MACE-MPA-0 (machine-learned potential) run on MgZnSc4Se8 (F-43m), +1% biaxial strain in the (001) plane finished: volume = 25.1 Å³/atom
DFT-PBEsol run on Sc6FeAg2 (Amm2), +0.8% biaxial strain in the (010) plane finished: volume = 20.2 Å³/atom
BKS (force field) run on pyrite-type SiO2 finished: volume = 7.1 Å³/atom [experiment: SiO2 (P3121): volume 12.58 Å³/atom (diffraction)]
PBEsol+D3(BJ) run on CTe2 (P42/mnm), at 2 GPa finished: volume = 25.4 Å³/atom